First-principles data

Formula, Space group, Method, Volume [Å³ per atom], experimental value
GeO2, Pbcn, DFT-r2SCAN, 9.2, GeO2 (P42/mnm): volume = 9.20 Å³/atom (diffraction)
Sr2MnNpSe5, Cmc2_1, r2SCAN+rVV10, 27.0, -
KNaMnBr4, P2_1/m, r2SCAN+U+rVV10, 30.9, -
C12H14N2, P2_1, r2SCAN+rVV10, 8.8, -
BaMg3In2, P6_3/mmc, DFT-r2SCAN, 28.9, -
CeNF, R-3m, DFT-r2SCAN, 14.4, -
Cs2ThPu3O12, C2/m, DFT-r2SCAN, 18.1, -
CuZnAuF6, C2/c, DFT-r2SCAN, 13.2, -
CsMo3Se3, P6_3/m, r2SCAN+rVV10, 25.4, -
V2RhC, R-3m, DFT-r2SCAN, 11.4, -
Ti2Pt3Cu3, R32, DFT-r2SCAN, 14.3, -
Ti2V4Al3N3, C2/c, DFT-r2SCAN, 12.1, -